With GGA-PBEsol, we obtain for potassium ytterbium selenide (P6_3/mmc) a Debye temperature from elastic wave velocities of 235.3 K.
Calculations on Cu3Pd4Ta2 (C2/m) with PET-OMat-S (machine-learned potential) yield a heat of formation of -0.28 eV per atom.
Calculations on CrZr3Si4C8 (P1) with r²SCAN (remark: doubtful: it includes the strain energy of another functional's geometry) yield a heat of formation of -0.06 eV per atom.
With r²SCAN, we obtain for Fr2PtF6 (Fm-3m) a conduction-band effective mass of 3.04 m0.
With vdW-DF-cx, we obtain for FeRhCaGe2 (I-4m2) (remark: doubtful: it includes the strain energy of another functional's geometry) a heat of formation of -0.58 eV per atom.
Calculations on GaAl3Mn3YO12 (R-3) (ferromagnetic alignment) with r²SCAN yield a theoretical energy band gap of 2.75 eV.
Calculations on FeY6Sb2 (P-62m) with LDA yield a heat of formation of -0.63 eV per atom.
Calculations on HfTi2SiO8 (Pmmn) (on the lattice of HfSn2SiO8) with TPSS yield a theoretical energy band gap of 1.61 eV.
Calculations on Zn4Hg2S5Se (P3m1) with PET-OMat-S (machine-learned potential) yield a heat of formation of -0.55 eV per atom.
With HLE17, we obtain for wolframite-type indium orthovanadate (P2/c) (biaxially strained by +0.8% in the (001) plane) (remark: doubtful) a conduction-band effective mass of 2.71 m0.
Calculations on PtMoTe4 (P-6m2) with r2SCAN+rVV10 yield a N(E) within ~0.2 eV of EF of 0.439 states/eV per atom.
With GGA-PBEsol, we obtain for Co5PdNi2 (R3m) a heat of formation of 0.07 eV per atom.
With PET-OMAD-S (machine-learned potential), we obtain for InTi2N (P6_3/mmc) (biaxially strained by +3% in the (0001) plane) an atomic volume of 14.5 Å3/atom.
With HSE06, we obtain for Hg3MnSe4 (P-43m) (↑↓↑↓ spin stacking of (111) planes) (remark: doubtful: it includes the strain energy of another functional's geometry) an E − EFM (FM-initialized reference) of 7.25 meV per Mn atom.
With HLE17, we obtain for C11b AlCr2 a N(E) within ~0.2 eV of EF of 0.794 states/eV per atom and a mean Fermi velocity ⟨vF⟩ of 2.920 10⁵ m/s.
With HSE06, we obtain for Co (Fm-3m) a N(E) within ~0.2 eV of EF of 0.393 states/eV per atom, a spin polarization near the Fermi level of -52.17 % and a max. atomic spin moment ms of 1.838 μ_B. Experimentally, Co (cubic close-packed (fcc), nanocrystalline, Fm-3m) has an ordered moment of 1.8 μB (film, 21.6 nm, for Co, 300 K, SQUID magnetometry).
With EAM (force field), we obtain for Fe2Co2Cu5Au3 (Cm) (-0.5% biaxial strain in the (001) plane) an E_strained − E_unstrained of 0.122 meV per atom and an average in-plane stress (tensile positive) of -0.308 GPa.
With r2SCAN-L, we obtain for Co6NbV (P-6m2) a theoretical energy band gap of 0.00 eV.
With SevenNet-0 (machine-learned potential), we obtain for Mo6Nb5Ta (Immm) (biaxially strained by +1.5% in the (100) plane) an E_strained − E_unstrained of 4.077 meV per atom and an average in-plane stress (tensile positive) of 2.546 GPa.
Calculations on Al3Pt2 (P-3m1) with HSE06 yield an atomic volume of 15.9 Å3/atom.
Calculations on Cu2AgNi (P2/m) with SCAN yield an atomic volume of 12.5 Å3/atom.
Calculations on Co4TiZrSc2 (P4/mmm) with MACE-MPA-0 (machine-learned potential) yield an atomic volume of 14.9 Å3/atom.
With AM05, we obtain for defect chalcopyrite mercury selenogallate a conduction-band effective mass of 0.11 m0.
Calculations on La2PbSnO6 (R3) with r²SCAN yield a harmonic average of the effective mass of holes over crystal directions of 2.083 m0 and a median of the energy distribution of optical transitions of 7.429 eV.
With LDA, we obtain for BiCsSSe (R3m) ((0001) in-plane biaxial strain of +1.6%, no out-of-plane cell relaxation) a harmonic average of the effective mass of holes over crystal directions of 0.685 m0, an E_strained − E_unstrained of 4.137 meV per atom and an average in-plane stress (tensile positive) of 1.367 GPa.
With PBEsol+SOC, we obtain for NiPt6Fe (P4/mmm) a theoretical energy band gap of 0.00 eV.
Calculations on HfTi2Mo2N5 (R3m) with HSE06 (remark: doubtful: it includes the strain energy of another functional's geometry) yield a heat of formation of -1.09 eV per atom.
With LDA, we obtain for NbV4Rh (F-43m) (-1.5% uniaxial strain along [001]) a N(E) within ~0.2 eV of EF of 1.230 states/eV per atom, an E_strained − E_unstrained of 1.752 meV per atom and a σ_uniaxial (tensile > 0) of -2.743 GPa.
Calculations on CaPdSb (P63/mmc) (on the lattice of SrPdSb) with r²SCAN yield an average nearest-neighbor distance of 2.909 Å and an average distance from the Ca site to its 12 nearest neighbors of 3.488 Å.
With LAK, we obtain for tricalcium tellurate (R-3) an atomic volume of 13.5 Å3/atom.
Calculations on ZnTl2F4 (I4/mmm) (biaxially strained by +2% in the (001) plane) with HSEsol yield an onset of the high-absorption region (α ≥ 10/μm) of 5.139 eV, a reflectance at 589 nm of 8.690 %, a refractive index at 589 nm of 1.836, an extinction coefficient κ (λ = 589 nm) of 0.000, a refractive index at 193 nm of 2.011 and an extinction coefficient κ (λ = 193 nm) of 1.135.
Calculations on niobium(II) sulfide (P-6m2) (biaxially strained by -2% in the (10-10) plane) with r2SCAN+rVV10+SOC yield a N(E) within ~0.2 eV of EF of 0.563 states/eV per atom, a mean Fermi velocity ⟨vF⟩ of 5.974 10⁵ m/s, an E_strained − E_unstrained of 15.33 meV per atom and an average in-plane stress (tensile positive) of -8.043 GPa.